Sc7Cl10 (C2/m): theory against experiment

Volume
- experiment: 23.71 Å³/atom (diffraction)
- calculated, r2SCAN: 24.44 Å³/atom
- calculated, SevenNet-l3i5 (machine-learned potential): 26.32 Å³/atom
- calculated, PBEsol: 23.58 Å³/atom